Simulation summary

MgZnO2 (space group P3m1) | r2SCAN meta-GGA | mean κ_lat (T = 300 K) 45.08 W m⁻¹ K⁻¹ | κ_lat ⊥ c at 300 K 49.83 W m⁻¹ K⁻¹ | c-axis lattice thermal conductivity at 300 K 35.58 W m⁻¹ K⁻¹ | average lattice thermal conductivity of the isotopically pure crystal at 300 K 49.32 W m⁻¹ K⁻¹
GaNbO4 (gallium orthoniobate) (space group I-4, No. 82), uniaxial strain ε = -1% along [110] | DFT-LDA | V/N 24.8 Å³ per atom; vs experimental value: unstrained GaNbO4 (C2): volume = 12.59 Å³/atom (diffraction)
AcAg2BS4 (space group I222, No. 23), uniaxial strain ε = -3.6% along [100] | HSE06 hybrid DFT | calculated direct band gap 1.570 eV
Zr3Ir6FeCo2 (space group C2/m, No. 12) | MS-B86bl (remark: not the ground state) | density of states within about 0.4 eV of the Fermi energy 0.728 states/eV per atom | spin polarisation near the Fermi level -7.01 % | largest on-site spin moment 2.212 μ_B
PNO2Cl6 (space group C2/m, No. 12) | rVV10 (remark: doubtful) | electron effective mass m* 8.41 m_0
monoclinic zirconium oxide (space group P2_1/c, No. 14) | GW (G₀W₀@HSE06) | calculated electronic band gap 5.65 eV; vs experimental value: band gap = 5.3 eV
VSe (space group P-6m2), on the lattice of TiSe | r2SCAN+rVV10 | calculated electronic band gap 0.00 eV
Zr3S2Se2Te2 (space group P3m1, No. 156) | r2SCAN+rVV10 | formation energy from the elements -1.49 eV atom⁻¹
Ga4N3P (space group Pm, No. 6) | r2SCAN meta-GGA | V/N 13.3 Å³ per atom
TaTe2 (tantalum(IV) telluride) (space group R3m, No. 160) | DFT-LDA | minimum optical phonon frequency ω_min at the Γ point (imaginary modes negative) 103.5 1/cm
Ti3C2Ga (space group P63/mmc) | r2SCAN+rVV10 | formation energy from the elements -0.98 eV atom⁻¹
ZnO (zinc(II) oxide), (10-10) plane strained biaxially by -2.4% | DFT (PBEsol) | minimum optical phonon frequency ω_min at the Γ point (imaginary modes negative) 83.68 1/cm